DFT results

Ti₂MoAu (space group P4/mmm) was studied in DFT-PBEsol, where its elastic modulus C13 equals 125.2 GPa, its elastic modulus C33 equals 256.4 GPa, its elastic modulus C44 equals 34.93 GPa, its Poisson's ratio ν_H in the Hill approximation equals 0.375, its polycrystalline longitudinal sound velocity equals 4.838 km s⁻¹ and its polycrystalline shear wave velocity equals 2.165 km s⁻¹.
Within PET-OMAD-S (machine-learned potential), CuO (space group P4₂/mmc) is found to have a volume of 10.7 Å³/atom. Measurements on CuO (C2/c) find a volume of 10.11 Å³/atom (diffraction).
AuIn₃As₂Te₂ (space group P-4m2) (sheared by +6.75% between the [110] and [001] axes) was studied in DFT-r2SCAN (remark: without LO-TO splitting), where its highest optical phonon frequency at Γ equals 210 cm-1.
Within M05, Al₆PAs₂Sb₃ (space group P3m1) (ε_biax = +0.75% in the (0001) plane) is found to have a calculated energy gap of 1.54 eV.
Sr₄Mg₂Sb₃As (space group Cm) was studied in DFT-PBEsol, where its formation energy per atom equals -0.97 eV/atom.
Ti₂VCN₂ (space group Cm) was studied in DFT-HSE06, where its total magnetic moment per atom equals 0.27 μ_B/atom.
Within DFT-PBEsol, Sc₂InSe (space group R3m) is found to have a direction-averaged ρλ of 19.36 10⁻¹⁶ Ω m², a basal-plane ρλ of 16.52 10⁻¹⁶ Ω m², a ρ × λ parallel to the c axis of 29.51 10⁻¹⁶ Ω m², a Poisson's ratio ν_H in the Hill approximation of 0.271, a polycrystalline longitudinal sound velocity of 4.857 km s⁻¹ and a polycrystalline shear wave velocity of 2.721 km s⁻¹.
Within DFT-PBEsol, SnSe₂ (space group Fdd2) is found to have a length of lattice vector a of 8.217 Å, a unit-cell edge length b of 8.240 Å, a unit-cell edge length c of 10.74 Å, a ρ_calc of 5.056 g cm⁻³, a mean nearest-neighbour distance of 2.551 Å and an average bond length from Sn to its 4 closest atoms of 2.551 Å. Measurements on SnSe2 (trigonal, P-3m1) find a density of 6.01 g/cm³.